Calculated properties

## LiCoCl$_3$ (Cmc2$_1$), spins ferromagnetic
TASK results
net magnetic moment: 0.60 μB/atom

## MgVN$_2$ (R-3m), spins alternating (0001) planes
DFT-HSE06 results
remark: doubtful: it includes the strain energy of another functional's geometry
energy relative to the ferromagnetic start: 0.62 meV per V atom

## Ag$_2$Ge$_4$O$_9$ (Pca2$_1$)
DFT-PBEsol results
remark: doubtful
static dielectric constant: 14.7

## Cu$_4$Si$_2$TeSe$_5$ (Cm)
DFT-PBEsol results
bulk modulus: 72 GPa

## Sn$_2$TiO$_4$ (P4$_2$/mbc), +4.5% biaxial strain in the (001) plane
DFT-r2SCAN results
strain normal to the (001) plane: -1.391 %

## Pt$_{10}$CdIn (Cmmm), +1.6% biaxial strain in the (001) plane, other dimensions held
DFT-r2SCAN results
computed band gap: 0.00 eV

## Be4FeGe (F-43m)
optPBE-vdW results
bulk modulus: 137 GPa

## tritin tetroxide (P2$_1$/c), +0.75% uniaxial strain along [001]
LAK results
computed band gap: 2.13 eV
observed: Sn3O4 (P21/c): band gap = 2.46 eV (powder, nanostructure, UV-vis diffuse reflectance)

## Ta4CrFe3 (I4/mmm), I4/mmm order with 50% unlike pairs
DFT-PBEsol results
formation energy: -0.16 eV/atom

## TiMoCo (Imm2)
DFT (LDA) results
density of states within about 0.2 eV of the Fermi level: 1.120 states/eV per atom
mean Fermi velocity: 2.402 10⁵ m/s

## Tl5AuO2Se (P4/mmm)
SCAN+rVV10 results
volume: 28.2 Å³/atom

## Hg$_4$ZnSe$_2$Te$_3$ (R3m)
MACE-MPA-0 (machine-learned potential) results
formation energy: -0.24 eV/atom

## Pd$_5$Hg (C2/m)
DFT-PBEsol results
density of states within about 0.2 eV of the Fermi level: 1.419 states/eV per atom

## Ba$_4$Zn$_6$TlInSn$_8$ (I-42m)
PET-OMat-S (machine-learned potential) results
volume: 28.1 Å³/atom

## C$_{12}$H$_{16}$HgN$_2$S$_8$ (C2/m)
HSE06+D3(BJ) results
computed smallest direct gap: 2.253 eV

## La$_8$Hg$_2$Ag (C2/m)
MGGAC results
computed band gap: 0.00 eV

## Ti2SnN (P63/mmc), -2% biaxial strain in the (0001) plane
DFT-r2SCAN results
density of states within about 0.2 eV of the Fermi level: 0.633 states/eV per atom
energy relative to the unstrained cell: 1.517 meV/atom
mean in-plane stress, positive in tension: -1.950 GPa

## Ga$_3$AlSe$_3$S (P3m1), +1.5% biaxial strain in the (0001) plane
HSE06+D3 results
volume: 24.8 Å³/atom

## Pt$_4$AgPdGe$_2$ (Cm)
DFT (LDA) results
remark: doubtful: it includes the strain energy of another functional's geometry
formation energy: -0.29 eV/atom

## MgErCu$_2$ (Fm-3m)
PBEsol+U+SOC results
remark: not the ground state
net magnetic moment: 0.78 μB/atom

## ordered Sn$_{0.5}$Si$_{0.5}$P (I-42d)
PET-OMAD-S (machine-learned potential) results
formation energy: 0.03 eV/atom

## YPd$_5$Al$_4$ (P4/mmm)
DFT-PBEsol results
bulk modulus: 149 GPa

## NaBiSn$_2$O$_6$ (P4/mmm)
HSEsol results
computed smallest direct gap: 4.333 eV

## MgZrGa6 (C2/m), C2/m order
DFT-HSE06 results
remark: doubtful: it includes the strain energy of another functional's geometry
energy relative to the P4/mmm order: -1.110 meV/atom